## Eu2Mo3O10(SeO3)2·H2O in P2_1/m, no. 11
r2SCAN meta-GGA results
volume: 13.5 Å³/atom
expt.: volume 13.35 Å³/atom (293 K, diffraction)

## PuIBrF in R3m
r²SCAN+rVV10 results
volume: 27.6 Å³/atom

## CH6ClNO in Pbcm, no. 57
r²SCAN+rVV10 results
volume: 9.7 Å³/atom
expt.: volume 10.24 Å³/atom (100 K, diffraction)

## Cu2NiO4 in C2/m
r²SCAN+U results
volume: 10.8 Å³/atom